Computed values

* MoNb7N8 (Pmmm): PBEsol lattice constant a 3.094 Å, lattice constant b 6.162 Å, lattice constant c 8.741 Å, density 8.553 g/cm³, mean distance to the nearest neighbour 2.176 Å
* cadmium diarsenide (#98), (001) biaxial strain, ε = +1%: CHGNet 0.3.0 (machine-learned potential) energy relative to the unstrained cell 0.313 meV/atom, mean in-plane stress, positive in tension 0.211 GPa
* Au1 Co1 La2 Sb4 (#115), (001) biaxial strain, ε = +1.5%: LDA net moment 0.19 μB per atom
* CsRbPb2Sn2O7 (P3): HSE06@PBE computed smallest direct gap 4.056 eV
* In2GaAlO6 (R3): PBEsol lattice constant a 5.209 Å, lattice constant c 13.59 Å, density 6.587 g/cm³, mean distance to the nearest neighbour 1.958 Å, shortest distance from Al to its first shell of neighbours 1.893 Å, longest distance from Al to its first shell of neighbours 1.994 Å
* Br6 Hg2 Sn1, two-dimensional structure: HSE06 ionization potential 7.05 eV
* stannous oxide (#64), input geometry: Cmc2_1, No. 36: r²SCAN+D3(BJ) volume 17.8 Å³ per atom [experiment: SnO (P4/nmm): volume = 18.13 Å³/atom (296 K, diffraction)]
* CaZn2NSb (Pmmm), at 3 GPa: PBEsol longest distance from Ca to its first shell of neighbours 2.442 Å, change in volume -3.504 %